First-principles data

compound; symmetry; system; theory; remark; result; measured
LuCo₂In; Pmma, no. 51; -; PBEsol; -; volume 16.6 Å³/atom; -
YLuO₃; R-3c, no. 167; -; SevenNet-l3i5+D3(BJ) (machine-learned potential); -; lowest optical phonon at the zone centre (negative if imaginary) -185.5 cm⁻¹; -
Nb3C2; P4/mbm; -; LDA; -; density of states within about 0.2 eV of the Fermi level 0.458 states/eV per atom; -
Ba₂OTe; P4/nmm, no. 129; -; MACE-MPA-0 (machine-learned potential); -; volume 33.2 Å³/atom; volume = 31.49 Å³/atom (200 K, diffraction)
Sr₂NCl; Fd-3m, no. 227; -; r²SCAN; -; formation energy -1.66 eV/atom; -
Ca₂LaTaO₆; R-3, no. 148; -; PBEsol; -; electron effective mass 0.76 m_e; -
Bi₂YInO₆; Pc, no. 7; ε_biax = +1.2% in the (001) plane; PBEsol; -; volume 14.6 Å³/atom; -
Na₂WBr₆; Fm-3m, no. 225; -; MACE-MPA-0 (machine-learned potential); without LO-TO splitting; highest zone-center phonon 199 cm-1; -
ScGa₂YN₄; Pmm2, no. 25; -; WC; doubtful: it includes the strain energy of another functional's geometry; formation energy -1.00 eV/atom; -
NaLiRaSnSe₄; I-4, no. 82; ε_biax = -2.4% in the (001) plane; PBEsol; -; volume 27.9 Å³/atom; -
TlI-type SnS; -; ε_biax = +1% in the (010) plane; GW (G0W0 from r2SCAN); -; calculated band gap 1.01 eV; unstrained SnS (Pnma): band gap = 1.09 eV
Na₂IrF₆; P-31m, no. 162; ε_biax = -0.5% in the (0001) plane; PBEsol; -; "density of states within about 0.2 eV of the Fermi level 0.837 states/eV per atom; spin polarisation near the Fermi level -98.03 %; largest spin moment on one atom 0.553 μB; energy relative to the unstrained cell 0.108 meV/atom; mean in-plane stress, positive in tension -0.279 GPa"; -
TaMoRu₃Co₃; P-4m2, no. 115; -; LDA; -; density of states within about 0.2 eV of the Fermi level 0.947 states/eV per atom; -
CaIn₂SiO₆; Cc, no. 9; ε_biax = -3.6% in the (001) plane; EV93; doubtful; hole mass (harmonic mean over directions) 2.236 m_e; -
MgLaAgSi₂; I-4m2, no. 119; -; HSE06; -; volume 20.3 Å³/atom; -
NTe; P-6m2, no. 187; -; r2SCAN+rVV10; -; "density 7.883 g/cm³; mean distance to the nearest neighbour 2.495 Å; lattice constant a 3.212 Å; lattice constant c 3.339 Å; shortest distance from Te to another atom 2.495 Å"; -